Compound	Symmetry	Case	Functional	Remark	Result	measured
Al6PAs5	C222	-	GFN1-xTB (tight binding)	-	bulk modulus 68 GPa	-
SnZrSSe$_{3}$	No. 156	pressurized to 2 GPa	HSE06+D3	-	lowest optical phonon at the zone centre (negative if imaginary) 27.23 cm⁻¹	-
hexagonal magnesium boronitride	-	(10$\bar{1}$0) in-plane biaxial strain of +0.8%	HSE06 hybrid DFT	-	lattice constant c 16.14 Å; density 2.390 g/cm³; mean distance to the nearest neighbour 1.743 Å; shortest distance from N to its first shell of neighbours 1.338 Å; longest distance from N to its first shell of neighbours 2.052 Å; strain normal to the (10-10) plane -0.698 %	Mg3BN3 (hexagonal, Mg3BN3(I), low-pressure phase, P63/mmc): density 2.4 g/cm³ (calculated from lattice parameters); unstrained Mg3BN3 (P63/mmc): a = 3.545, c = 16.035 Å (diffraction)
Sc2InGa2N5	C2/m	-	HISS	-	volume 11 Å³/atom	-
Ag$_{3}$CdPt$_{6}$	No. 6	-	PET-OMAD-S (machine-learned potential)	-	volume 16 Å³/atom	-
PtSrP	No. 187	-	r2SCAN meta-GGA	without LO-TO splitting	top optical phonon 302 cm-1	-
In3AlAs2Sb2	P3m1	-	r2SCAN+D4	doubtful: it includes the strain energy of another functional's geometry	energy of formation -0.3 eV/atom	-
TiAg3	P63/mmc	-	MACE-MPA-0 (machine-learned potential)	-	volume 18 Å³/atom	-